DFT results

compound & symmetry & system & method & volume [Å³/atom] & experiment \\
\hline
Th2SnN2Br & P4/nmm & no spin & r2SCAN meta-GGA & 22.7 & - \\
HgSe & I4 & no spin & r2SCAN meta-GGA & 38.7 & HgSe (F-43m): volume 28.15 Å³/atom (diffraction) \\
LaCdTl & P63mc & - & DFT (PBE) & 29.0 & - \\
MgBe2H6 & I4/mcm & - & r2SCAN meta-GGA & 7.7 & - \\